Simulation summary

Within GGA-PBE, Eu2PtAu (#225) is found to have a net magnetic moment μ of 3.5 μB/atom. Within EAM (force field), Zr2Ag (I4/mmm) (remark: doubtful: it relaxed to a cell whose proportions differ from the given one's by over 8%) is found to have a lowest zone-centre optic mode frequency (negative when imaginary) of 143.0 cm^-1. CuBiF4 (R-3m) was studied in GGA-PBEsol, where its computed energy gap equals 0.8 eV. PbTiO3 (#221) (P = 8 GPa) was studied in PET-OMAD-S (machine-learned potential) (remark: without LO-TO splitting), where its highest Γ-point phonon frequency equals 514 cm^-1. Experiment gives PbTiO3 (tetragonal perovskite, P4mm) at ambient pressure a highest zone-centre phonon of 626.8 cm⁻¹ (ceramic, 300 K, unpolarised Raman). Within rev-vdW-DF2, Sn4AsF4Cl (#8) is found to have a computed energy gap of 0.5 eV. Cs3RbCl4 (#65) (+2% axial strain along [010] at fixed cross-section) was studied in PET-OMat-S (machine-learned potential), where its total energy per atom referenced to zero strain equals 1.463 meV/atom and its stress along the uniaxial loading direction (positive for tension) equals 0.645 GPa. NiO (#166) was studied in GGA-PBE, where its highest spin magnetic moment among all atomic sites equals 1.342 Bohr magnetons. Experimentally, it has an ordered moment of 1.8 μB (NaCl type, rhombohedrally distorted, for Ni). Within r²SCAN, Ba2SbVO6 (#38) is found to have an E_form of -2.6 eV per atom. Within GGA-PBEsol, HfSn2SiO8 (C2/m) is found to have a mean atomic volume of 11 Å3/atom. MgPtO2 (#166) (+2% strain applied along the [11-20] axis) was studied in GGA-PBE, where its cell length c equals 18.34 Å, its volumetric mass density equals 8.882 g/cc, its average distance from each atom to its closest neighbor equals 1.965 Å, its shortest Pt–neighbor distance in the first coordination shell equals 1.939 Å, its maximum distance from Pt to its first-shell neighbors equals 1.939 Å and its mean strain normal to the load axis equals -0.572 %. Within PBE0, cubic perovskite PbSnO3 (Pm-3m) (at 4 GPa) is found to have a computed energy gap of 3.5 eV. In experiments on PbSnO3 (Fd-3m) at ambient pressure, the band gap is 2.8 eV (powder, UV-vis diffuse reflectance). Within HSE03, cubic BaTiO3 (-3.6% strain applied along the [110] axis) is found to have a computed energy gap of 2.8 eV. In experiments on unstrained BaTiO3 (Pm-3m), the band gap is 3.41 eV (thermal gap from high-temperature equilibrium conductivity (above 600 C), conductivity minimum vs PO2).